First-principles data

Q: What does r²SCAN give for MgLuPd$_4$In$_2$ (R$\bar{3}$m) ([0001] axis strained uniaxially by +1.5%)?
A: The near-Fermi-level density of states (DOS, window half-width ≈ 0.2 eV) is 0.356 states/eV per atom, the strain energy is 1.778 meV/atom and the axial stress under uniaxial loading (tensile positive) is 2.060 GPa.

Task: estimate the LDA (VWN) result for stannous sulfide (Amm2).
Answer: near-Fermi-level density of states (DOS, window half-width ≈ 0.2 eV) 0.052 states/eV per atom

Task: estimate the PBEsol result for BaPd2O3 (Cmmm).
Answer: near-Fermi-level density of states (DOS, window half-width ≈ 0.2 eV) 0.546 states/eV per atom

Task: estimate the PBEsol+SOC result for L10 FeNi (P4/mmm) (+1.2% uniaxial strain along [001]).
Answer: near-Fermi-level density of states (DOS, window half-width ≈ 0.2 eV) 0.646 states/eV per atom, largest single-site spin moment (m$_{max}$) 2.547 μ_B and largest absolute orbital contribution to an atom's magnetic moment 0.052 μ_B
In experiments on unstrained FeNi (alloy, Fm-3m), the ordered moment is 2.6 μB (for Fe, neutron diffuse scattering).